First-principles data

1. Al2TaNbN4O2 (P1), uniaxial [100] strain of -2.4%: DFT-PBE (remark: doubtful) CBM effective mass 4.13 m_e
2. WP (F-43m): DFT-PBEsol crystallographic density D_x 9.211 g/cm^3, mean nearest-neighbour distance 2.326 Å, a-axis lattice constant 5.371 Å, d_min(W–any atom) 2.326 Å [expt.: WP (MnP-type, Pnma): density 12.3 g/cm³]
3. Sr2NiTl2O6 (I4/mmm): PBE+U net magnetization 0.00 Bohr magnetons per atom
4. InAlPAs (R3m), (0001) plane strained biaxially by +1%: GFN1-xTB (tight binding) mean atomic volume 23.9 Å3/atom
5. K4PbTe3 (I4/mcm): DFT-PBEsol directionally averaged hole effective mass (harmonic mean) 0.204 m_e
6. Mo: DFT-PBE c44 102.3 GPa, direction-averaged ω_p 8.519 eV, directionally averaged resistivity–mean free path product 6.098 10⁻¹⁶ Ω m², VRH Poisson's ratio 0.300, isotropic aggregate V_P 6.454 km s⁻¹, shear sound speed (polycrystalline) 3.452 km s⁻¹ [expt.: C44 110 GPa (bcc, single crystal, 298 K), plasma energy 7.46 eV (by Drude fit to optical constants), Poisson's ratio 0.31 (293 K), longitudinal speed of sound 6475 m/s (293 K), transverse speed of sound 3.4 km/s (293 K); Mo (Im-3m): product of resistivity and mean free path 6.2 10⁻¹⁶ Ω m² (film, 295 K, by Fuchs' model, Fuchs-Sondheimer fit of resistivity against thickness)]
7. thortveitite-type In2Si2O7, (001) plane strained biaxially by +1%: DFT-PBE mean atomic volume 12.6 Å3/atom [expt.: unstrained In2Si2O7 (C2/m): volume 11.89 Å³/atom (300 K, diffraction)]
8. CdCuO2 (P3m1): DFT-PBE calculated energy gap 0.00 eV
9. Sc5GaN6 (C2/m): vdW-DF CBM effective mass 0.26 m_e
10. GeTiO4 (P-421m), at the lattice parameters of HfTiO4: DFT-PBE (remark: doubtful) average high-frequency dielectric constant 6.920, orientationally averaged refractive index in the long-wavelength limit 2.631
11. PdBr2, freestanding sheet: MACE-MPA-0 (machine-learned potential) average in-plane Young's modulus of the sheet 26.76 N/m
12. HfNbNO3 (P21), -1.5% biaxial strain in the (001) plane: DFT-r2SCAN directionally averaged hole effective mass (harmonic mean) 1.483 m_e, E_strained − E_unstrained 7.795 meV/atom, average in-plane stress (tensile positive) -7.337 GPa
13. CrMnSb2 (Pnnm): DFT-PBEsol density of states within about 0.2 eV of the Fermi energy 0.566 states/eV per atom, near-E_F spin polarization -4.52 %, largest on-site spin moment 2.893 μB
14. Ta2ReMoP4 (P3m1): rSCAN (remark: doubtful: it includes the strain energy of another functional's geometry) heat of formation -0.72 eV per atom
15. Li2LaNdO4 (I-4m2): MACE-MPA-0 (machine-learned potential) lowest optical phonon frequency at Γ (imaginary shown as negative) -208.7 cm⁻¹
16. RuIn3 (P42/mnm), uniaxial [001] strain of -1.5%: HSE06@PBE calculated energy gap 0.57 eV